Li2SrSiS4 in I-42m
functional: HSE06 hybrid DFT
calculated bandgap energy: 3.78 eV
observed: band gap = 3.94 eV (powder, 295 K, diffuse reflectance)

kalsilite (KAlSiO4) in P63
functional: HSE06 hybrid DFT
calculated bandgap energy: 6.35 eV

half-Heusler TiPdSn
functional: HSE06 hybrid DFT
calculated bandgap energy: 0.74 eV

GeMoO2 in #166
functional: HSE06 hybrid DFT
calculated bandgap energy: 0.00 eV

LaZn3As3 in #62
functional: HSE06 hybrid DFT
calculated bandgap energy: 0.42 eV

La2CuAu2 in #12
functional: HSE06 hybrid DFT
calculated bandgap energy: 0.00 eV

Ba3P2Se8 in #14
functional: HSE06 hybrid DFT
calculated bandgap energy: 2.04 eV

cubic pyrochlore Cd2Nb2O7
functional: HSE06 hybrid DFT
calculated bandgap energy: 3.55 eV